{"compound": "ZrPtSe4", "system": "sheet", "method": "GFN1-xTB (tight binding)", "calculated direct band gap [eV]": 0.369}
{"compound": "trigonal LuF3", "space_group": "P-3m1", "system": "uniaxial [0001] strain of -1.2%", "method": "PBE+D3", "calculated direct band gap [eV]": 6.972}
{"compound": "rhombohedral ScInO3", "space_group": "R32", "system": "pressure: 8 GPa", "method": "DFT-PBEsol", "calculated direct band gap [eV]": 3.301}
{"compound": "HfZr2O6", "space_group": "Immm", "method": "DFT (LDA)", "calculated direct band gap [eV]": 3.510}
{"compound": "SnGeSeTe", "space_group": "R3m", "system": "-1.5% biaxial strain in the (0001) plane", "method": "B3LYP", "remark": "doubtful: the step to a band edge, which was taken from another method's bands, may not hold here", "calculated direct band gap [eV]": 0.901}
{"compound": "rhombohedral Li2NbBiO6", "space_group": "R-3", "system": "biaxial ε∥ = +2.4%, (0001) plane", "method": "DFT-PBE", "calculated direct band gap [eV]": 1.635}
{"compound": "trigonal Se", "space_group": "P3221", "system": "uniaxial [0001] strain of +1%", "method": "PBEsol+D3(BJ)", "calculated direct band gap [eV]": 0.267, "measured": "unstrained Se (P3221): smallest direct gap 1.95 eV (at an unstated temperature)"}
{"compound": "monoclinic CdZnNb2S7", "space_group": "C2", "system": "biaxial ε∥ = +1.5%, (001) plane", "method": "PBE0@PBE", "calculated direct band gap [eV]": 2.312}